Formula; Symmetry; Case; Method; Remark; Result; expt.
W4S5Se3; Pm, no. 6; +1% biaxial strain parallel to (001); GFN1-xTB (tight binding); -; effective mass of electrons 0.56 m_e; -
CsCo2NbO6; Pmn21, no. 31; -; r²SCAN; -; maximum spin magnetic moment on a single atom 2.790 Bohr magnetons; -
MgCdIn4Se8; F-43m; -; GGA-PBE; -; effective mass of electrons 0.05 m_e; -
TlAlH4; I4/mcm, no. 140; -; GGA-PBE; -; mean atomic volume 12.1 Å^3/atom; -
Cu4VMn3O8; C2/m, no. 12; -; r²SCAN; -; magnetic moment 0.88 μ_B/atom; -
Cd5S3Se2; R3m, no. 160; -; Stillinger-Weber (force field); -; mean atomic volume 25.9 Å^3/atom; -
B2 AuMg; Pm-3m; +2.4% uniaxial strain along [001]; GGA-PBE; -; calculated bandgap energy 0.00 eV; -
Ti3PtSi4; Pm; -1% biaxial strain in the (001) plane; GGA-PBEsol; -; mean atomic volume 14.4 Å^3/atom; -
NbVN2; P-62m, no. 189; -; PET-OMAD-S (machine-learned potential); -; formation energy per atom -1.33 eV/atom; -
Cr; Im-3m; -; PET-OMat-S (machine-learned potential); -; mean atomic volume 11.6 Å^3/atom; volume = 11.99 Å³/atom (diffraction)
Pt3PO4F3; R3; -; GGA-PBE; -; formation energy per atom -0.84 eV/atom; -
Cu2AgAl; Fm-3m; -; r²SCAN; -; "D(E) averaged from about 0.2 eV below to about 0.2 eV above E_F 0.253 states/eV per atom; average v_F 13.05 10⁵ m/s"; -
MnFe3Co2Ni2; Fmmm; -; r²SCAN; -; "D(E) averaged from about 0.2 eV below to about 0.2 eV above E_F 0.660 states/eV per atom; spin polarisation in the vicinity of the Fermi level -59.46 %; maximum spin magnetic moment on a single atom 3.631 Bohr magnetons"; -
WMoS4; P-6m2, no. 187; +1% uniaxial strain parallel to [11-20]; GFN1-xTB (tight binding); doubtful: it relaxed to a cell whose proportions differ from the given one's by over 8%; "E_strain 0.862 meV per atom; uniaxial stress σ (positive in tension) 1.594 GPa"; -
Mn2RhGa; P4/mmm, no. 123; -; GGA-PBE; -; "D(E) averaged from about 0.2 eV below to about 0.2 eV above E_F 0.602 states/eV per atom; average v_F 3.494 10⁵ m/s; spin polarisation in the vicinity of the Fermi level -23.58 %; maximum spin magnetic moment on a single atom 3.350 Bohr magnetons"; -
boron nitride; P63/mmc, no. 194; +3.6% biaxial strain parallel to (0001); optB88-vdW; -; calculated minimum vertical band gap 3.102 eV; BN (hexagonal (h-BN), P63/mmc): smallest direct gap = 6.45 eV (film, doped, 300 K, photocurrent excitation spectroscopy)
zinc-blende ZnS; F-43m, no. 216; -; r²SCAN; -; "⟨ε_∞⟩ 5.430; long-wavelength refractive index n_∞ averaged over polarisation directions 2.330; birefringence Δn (n_e − n_o) 0.000"; "electronic permittivity = 5.13, refractive index = 2.368 (β, cubic, single crystal, at 589 nm); ZnS (wurtzite, P63mc): size of the birefringence = 0.02"
Ti3MoN2; Imm2; -0.75% uniaxial strain along [010]; r²SCAN; -; mean atomic volume 12.4 Å^3/atom; -
Cs2LiBiBr6; P4/mmm, no. 123; -; r²SCAN; -; calculated minimum vertical band gap 0.929 eV; -
Sn4GeC3; P-43m, no. 215; -; revTPSS; -; calculated bandgap energy 0.00 eV; -
rubidium tetrafluoroferrate(III); P4/mmm, no. 123; +1% biaxial strain parallel to (001); GGA-PBEsol; -; "E_strain 1.404 meV per atom; average of the two in-plane principal stresses (tension taken as positive) 1.397 GPa"; -
TiReTe4; P-6m2, no. 187; pressurized to 3 GPa; GGA-PBE; doubtful; electronic DOS g(E_F) 0.727 states/eV per atom; -
rock-salt ScSe; Fm-3m; -; GGA-PBEsol; -; "a 5.402 angstrom; ρ 5.221 g/cc; mean NN distance 2.701 angstrom"; a = 5.437 Å (diffraction)
VNiP2S6; C2; -; r2SCAN+rVV10; doubtful: it includes the strain energy of another functional's geometry; formation energy per atom -0.65 eV/atom; -